DFT results

formula	space group	system	theory	remark	result	expt.
Mg2Sn2GeO8	C2/m, #12	-	DFT-PBE	-	unit-cell parameter a 11.85 Å; unit-cell edge length b 3.141 Å; c lattice constant 9.964 Å; calculated density 5.095 g/cm3; average nearest-neighbor distance 1.982 Å; lattice parameter β (conventional cell) 121.2 deg	-
Al4Sb3As	Amm2, #38	-	PET-OMAD-S (machine-learned potential)	-	bulk elastic modulus 53 GPa	-
Zr3Sn	Fm-3m, #225	-	DFT-PBE	-	DOS near EF (about ±0.2 eV) 1.528 states/eV per atom; average Fermi velocity 2.217 10⁵ m/s	-
hcp Ag	-	-	DFT-PBEsol	-	mean atomic volume 17 Å³ per atom	volume 17.81 Å³/atom (diffraction)
CdHgS2	P3m1, #156	biaxially strained by -1.2% in the (10-10) plane	Stillinger-Weber (force field)	-	mean atomic volume 25 Å³ per atom	-
gamma-TiCu	P4/nmm	-	PET-MAD-S 1.6 (machine-learned potential)	-	mean atomic volume 14 Å³ per atom	volume 14.22 Å³/atom (diffraction)
BaSrZr2O6	I-42m, #121	-	vdW-DF-cx	-	me* 0.69 m0	-
Hg6PAs	P-6m2, #187	-	DFT (LDA)	doubtful: it relaxed to a cell whose proportions differ from the given one's by over 8%	formation energy 0.2 eV/atom	-
CdSnO2	P4mm, #99	-	rev-vdW-DF2	-	formation energy -1.1 eV/atom	-
SnWO5	Pm, #6	external pressure of 20 GPa	PET-OMat-S (machine-learned potential)	-	mean atomic volume 12 Å³ per atom	-
K2AuAs	Cmcm	+1% biaxial strain in the (001) plane	DFT-PBE	doubtful	hole effective mass mh* harmonically averaged over directions 1.483 m0	-
BiSeBr	Pnma, #62	-	PBE+D3(BJ)	-	computed minimum vertical band gap 1.609 eV	BiSeBr (Pnma): smallest direct gap 1.54 eV (film, room-temperature photoluminescence peak)
SrEuAl8	Cmmm	-	PET-OMat-S (machine-learned potential)	-	mean atomic volume 22 Å³ per atom	-
CdAs2O6	P-31m, #162	-	vdW-DF	-	bulk elastic modulus 120 GPa	-
In4PNSb2	Pmm2	-	PET-OMat-S (machine-learned potential)	-	shear modulus (VRH average) 19.50 GPa; aggregate Young's modulus Y (VRH) 52.00 GPa; VRH Poisson's ratio 0.333; estimated Vickers hardness (empirical correlation) 2.945 GPa; longitudinal wave speed cL in a polycrystal 3.734 km/s; polycrystalline shear wave velocity 1.868 km/s	-
CrH2	Fm-3m	-	PET-OMat-S (machine-learned potential)	not the ground state	elastic modulus C44 21.45 GPa; VRH Poisson's ratio 0.420; longitudinal wave speed cL in a polycrystal 6.186 km/s; polycrystalline shear wave velocity 2.301 km/s; θD from elastic constants 430.6 K	-